RPA run on Heusler Co2TiSn (Fm-3m), on the r2SCAN structure finished: cohesive energy = 4.45 eV per atom
rev-vdW-DF2 run on Ba2 Bi1 In1 S5 (Cmc21) finished: volume = 27.1 Å³ per atom [observed: volume = 27.36 Å³/atom (293 K, diffraction)]
CAM-B3LYP run on wurtzite BeO (P63mc), geometry: r2SCAN finished: calculated least direct gap = 13.15 eV [observed: band gap = 10.6 eV]
B3LYP run on N2 O6 Sr1 (Pa-3) finished: elastic constant C33 = 37.2 GPa, elastic constant C44 = 12.5 GPa, elastic constant C66 = 12.5 GPa [observed: C44 = 15.9 GPa (cubic, single crystal, 293 K)]
DFT (PBEsol) run on B6 La1 (Pm-3m) finished: isotropic shear modulus = 134 GPa, isotropic Young's modulus = 322 GPa, isotropic Poisson's ratio = 0.204, elastic constant C11 = 489 GPa, elastic constant C12 = 27.0 GPa, elastic constant C13 = 27.0 GPa [observed: Young's modulus = 478 GPa (CaB6 type), Poisson's ratio = 0.2, C11 = 453.3 GPa (single crystal, 300 K, sound velocity), C12 = 18 GPa (single crystal, 200 K, ultrasonic)]
BEEF-vdW run on I2 Mo1 (Cmce) finished: energy of formation = -0.35 eV per atom [observed: formation enthalpy = -105 kJ/mol]
HSEsol run on Co3 O4 (Fd-3m) finished: elastic constant C33 = 348 GPa, elastic constant C44 = 124 GPa, elastic constant C66 = 124 GPa
revTPSS run on orthorhombic CaCl2 (Pnnm) finished: energy of formation = -2.48 eV per atom [observed: formation enthalpy = -796 kJ/mol (CaCl2 type)]
r²SCAN+D3 run on Cu6 La4 Mn1 S10 (P-1) (remark: D3 may have made this false; in its own antiferromagnetic order) finished: net moment = 0.00 μB per atom
rev-vdW-DF2 run on zinc-blende CdS (F-43m) finished: longitudinal speed of sound = 4.08 km/s, transverse speed of sound = 1.85 km/s, Debye temperature = 208 K [observed: CdS (P63mc): longitudinal speed of sound = 4.5 km/s (single crystal, 300 K, piezoelectrically active mode), transverse speed of sound = 1.8 km/s (300 K); CdS (wurtzite, P63mc): Debye temperature = 219.32 K (from elastic constants)]
hybrid DFT (HSE06) run on TmAu2 (I4/mmm) finished: energy of formation = -0.91 eV per atom
DFT (r2SCAN) run on rock-salt RbI (Fm-3m) finished: cohesive energy = 2.73 eV per atom [observed: cohesive energy = 515 kJ/mol, or 2.67 eV per atom (heats of formation)]
rev-vdW-DF2 run on rhombohedral Bi2Se3 (R-3m) finished: elastic constant C33 = 38.0 GPa, elastic constant C44 = 23.2 GPa, elastic constant C66 = 29.5 GPa
PBE0 run on Cu2 Mg1 (Fd-3m) finished: energy of formation = -0.12 eV per atom [observed: formation enthalpy = -33.55 kJ/mol (298 K)]
vdW-DF2 run on Ga1 Sb1 (remark: without LO-TO splitting) finished: top optical phonon = 182 cm⁻¹ [observed: highest zone-centre phonon = 225.6 cm⁻¹ (zinc blende, Raman scattering)]
PBE0 run on Ba3 O8 V2 (R-3m) (remark: without LO-TO splitting) finished: top optical phonon = 900 cm⁻¹
r²SCANh run on S4 Ta1 Tl3 (I-43m), r2SCAN+rVV10 optimized structure finished: calculated band gap = 3.36 eV [observed: band gap = 2.6 eV]
vdW-DF2 run on Er1 O4 V1 (I41/amd) finished: energy of formation = -3.39 eV per atom
B3LYP run on Ru2 Si1 Ti1 (Fm-3m) finished: volume = 13.5 Å³ per atom
rev-vdW-DF2 run on Cr2N (P-31m) finished: net moment = 0.00 μB per atom
DFT (r2SCAN) run on Ge2 Os1 (C2/m) finished: cohesive energy = 5.32 eV per atom
DFT (PBE) run on rutile NiF2 finished: lattice constant a = 4.720 Å, lattice constant c = 3.095 Å [observed: a = 4.651, c = 3.084 Å (tetragonal)]
BEEF-vdW run on Te1 Zn1 finished: bulk modulus = 40 GPa [observed: bulk modulus = 50 GPa]
vdW-DF2 run on CuV2S4 (Fd-3m) finished: net moment = 0.43 μB per atom